Simulation summary

formula, symmetry, system, measured, theory, V/N [Å^3/atom]
monoclinic Ba2LaNbO6, "C2/m, monoclinic", -3.6% biaxial strain in the (001) plane, "unstrained Ba2LaNbO6 (C2/m): volume 15.61 Å³/atom (300 K, diffraction)", r2SCAN, 15.6
orthorhombic Cd2ZnTe3, "Imm2, orthorhombic", -2% biaxial strain in the (010) plane, -, bond-order (force field), 30.9